{"formula": "orthorhombic BiLa2O4SbTe2", "sg": "Amm2", "xc": "DFT-PBEsol", "G_Hill [GPa]": 34.75, "Hill-averaged Young's modulus [GPa]": 89.99, "Poisson's ratio from the Hill-averaged bulk and shear moduli": 0.295, "longitudinal sound velocity vl (polycrystalline) [km/s]": 3.950, "polycrystalline transverse sound velocity [km/s]": 2.131}
{"formula": "shandite-type In2Ni3Se2", "case": "+2% biaxial strain parallel to (0001), zero out-of-plane strain", "xc": "PBEsol+DMFT", "largest long-lived d-shell local moment in the paramagnetic state [Bohr magnetons]": 0.088, "max. instantaneous d moment [Bohr magnetons]": 0.985, "QP mass enhancement": 1.335}
{"formula": "tetragonal O5Sr2Y2", "sg": "P4/mmm", "xc": "DD-RSH-CAM", "strong-absorption edge at α = 10 × 10⁴ cm⁻¹ [eV]": 6.567, "reflectance at 589 nm [%]": 8.602, "real refractive index (589 nm)": 1.830, "imaginary part of the refractive index at 589 nm": 0.000, "real refractive index (193 nm)": 2.315, "imaginary part of the refractive index at 193 nm": 0.104}
{"formula": "rhombohedral Al2Mg3S6", "sg": "R3", "case": "with the lattice vectors of Mg3Al2Se6", "xc": "rSCAN", "theoretical band gap Eg [eV]": 2.97}
{"formula": "Zn4MnSe4Te", "sg": "I-4", "xc": "TM", "maximum site-projected spin moment [Bohr magnetons]": 4.320}
{"formula": "monoclinic SSe3Sn2", "sg": "Cm", "case": "Cm ordering, 50% unlike pairs", "xc": "SevenNet-l3i5+D3(BJ) (machine-learned potential)", "atomic volume [A^3/atom]": 30.7}
{"formula": "CsReF6", "sg": "R-3m", "xc": "AM05+SOC", "maximum site-projected spin moment [Bohr magnetons]": 1.436, "largest absolute orbital contribution to an atom's magnetic moment [Bohr magnetons]": 0.666}
{"formula": "rhombohedral HfPbS3", "sg": "R3c", "case": "-1.6% isotropic strain within the (0001) plane", "xc": "B1WC", "theoretical band gap Eg [eV]": 1.86}
{"formula": "monoclinic Mg4O16Te3W", "sg": "C2", "case": "-2% isotropic strain within the (001) plane", "xc": "DFT-HSE06", "cell length a [angstrom]": 9.196, "b [angstrom]": 11.01, "lattice constant c [angstrom]": 6.684, "ρ [g cm⁻³]": 5.984, "average nearest-neighbor distance [angstrom]": 1.891, "minimum first-shell coordination distance d_min of Te [angstrom]": 1.827}
{"formula": "rhombohedral Al3S2", "sg": "R-3m", "xc": "MACE-MPA-0 (machine-learned potential)", "min. optical phonon freq. at Γ (imag. as negative) [cm⁻¹]": 92.90}
{"formula": "rhombohedral calcium bismuthide", "sg": "R-3c", "case": "with the lattice vectors of Sr3Bi2", "xc": "DFT-PBEsol", "average nearest-neighbor distance [angstrom]": 3.323, "⟨dNN⟩ (Ca site, 4-fold coordination) [angstrom]": 3.329}
{"formula": "hexagonal Ag5Si", "sg": "P-62m", "xc": "MACE-MPA-0 (machine-learned potential)", "atomic volume [A^3/atom]": 17.4}
{"formula": "Nb3Ga2", "sg": "P4/mbm", "case": "on the lattice of Nb3Sn2", "xc": "DFT-r2SCAN", "average nearest-neighbor distance [angstrom]": 2.727, "⟨dNN⟩ (Ga site, 9-fold coordination) [angstrom]": 2.837}
{"formula": "rhombohedral Cu3S3TaTe", "sg": "R3m", "case": "uniaxial strain ∥ [1-100]: +2%", "xc": "rev-vdW-DF2", "remark": "doubtful", "electron band mass [m_0]": 1.15}
{"formula": "tetragonal dihafnium silicide", "sg": "I4/mcm", "experimental value": "formation enthalpy -190 kJ/mol (298 K)", "xc": "SCAN", "remark": "doubtful: it includes the strain energy of another functional's geometry", "formation energy from the elements [eV per atom]": -0.75}
{"formula": "rhombohedral AlNbW6", "sg": "R-3m", "xc": "MS1", "atomic volume [A^3/atom]": 15.8}
{"formula": "triclinic Ag3CuS8Si2Zn2", "sg": "P1", "case": "uniaxial strain ∥ [010]: +1%", "xc": "MACE-MPA-0+D3(BJ) (machine-learned potential)", "strain energy per atom [meV atom⁻¹]": 0.323, "stress along the uniaxial loading direction (positive for tension) [GPa]": 0.524}
{"formula": "triclinic CF5NS2", "sg": "P-1", "case": "+1% isotropic strain within the (100) plane", "experimental value": "unstrained CF5NS2 (P-1): volume 15.72 Å³/atom (diffraction)", "xc": "rev-vdW-DF2", "atomic volume [A^3/atom]": 15.5}
{"formula": "orthorhombic HLiTe", "sg": "Pmc21", "xc": "DFT-PBEsol", "formation energy from the elements [eV per atom]": -0.39}
{"formula": "hexagonal In2SSe", "sg": "P-6m2", "xc": "r2SCAN+D3(BJ)", "cell length a [angstrom]": 3.947, "lattice constant c [angstrom]": 16.63, "ρ [g cm⁻³]": 5.043, "average nearest-neighbor distance [angstrom]": 2.583}
{"formula": "monoclinic AsS3Sc3", "sg": "Cm", "xc": "DFT-PBEsol", "min. optical phonon freq. at Γ (imag. as negative) [cm⁻¹]": 41.28, "strong-absorption edge at α = 10 × 10⁴ cm⁻¹ [eV]": 2.379, "reflectance at 589 nm [%]": 27.62, "real refractive index (589 nm)": 3.141, "imaginary part of the refractive index at 589 nm": 0.459, "real refractive index (193 nm)": 1.365}
{"formula": "rhombohedral AgCNO", "sg": "R3m", "xc": "DFT-HSE06", "remark": "without LO-TO splitting", "highest phonon wavenumber at q = 0 (without LO–TO splitting) [cm⁻¹]": 2226}
{"formula": "FeAuSb4", "sg": "P2/m", "xc": "DFT-HSE06", "remark": "doubtful: it includes the strain energy of another functional's geometry", "formation energy from the elements [eV per atom]": 0.12}
{"formula": "monoclinic CrO6Pd2", "sg": "C2/m", "case": "↑↓↑↓ spin stacking of (001) planes", "xc": "DFT-HSE06", "maximum site-projected spin moment [Bohr magnetons]": 2.039}
{"formula": "USb", "sg": "P63/mmc", "case": "started as wurtzite", "experimental value": "USb (Fm-3m): volume 29.45 Å³/atom (diffraction)", "xc": "DFT-PBEsol", "atomic volume [A^3/atom]": 36.1}
{"formula": "rhombohedral Al3GaInSb5", "sg": "R3m", "case": "R3m ordering, 14% unlike pairs", "xc": "DFT-PBEsol", "atomic volume [A^3/atom]": 30.2}
{"formula": "BaMoO4", "sg": "I41/a", "case": "at 16 GPa", "xc": "PET-MAD-S 1.6 (machine-learned potential)", "atomic volume [A^3/atom]": 14.0}
{"formula": "molybdenum trioxide-II", "sg": "P21/m", "case": "-1.5% isotropic strain within the (001) plane", "experimental value": "MoO3 (orthorhombic alpha-MoO3, Pnma): smallest direct gap 3.2 eV (nanostructure, diffuse reflectance spectroscopy)", "xc": "M06", "theoretical Eg (direct) [eV]": 4.801, "median optical excitation energy [eV]": 8.195}
{"formula": "cubic GeY", "sg": "F-43m", "xc": "PET-OMAD-S (machine-learned potential)", "atomic volume [A^3/atom]": 33.4}
{"formula": "monoclinic HfMg2N4Zr", "sg": "P2/m", "case": "-2% isotropic strain within the (001) plane", "xc": "DFT-HSE06", "maximum first-shell bond length around zirconium [angstrom]": 2.200, "perpendicular strain ε⊥ along the (001) normal [%]": 0.666}
{"formula": "tetragonal Au9Hf2Mn", "sg": "P4/mmm", "xc": "DFT-PBEsol", "remark": "doubtful", "D(E) averaged from about 0.4 eV below to about 0.4 eV above EF [states/eV per atom]": 0.819}
{"formula": "monoclinic I4In2Sn", "sg": "C2/m", "xc": "DFT-PBEsol", "hole effective mass (harmonic mean over directions) [m_0]": 0.619}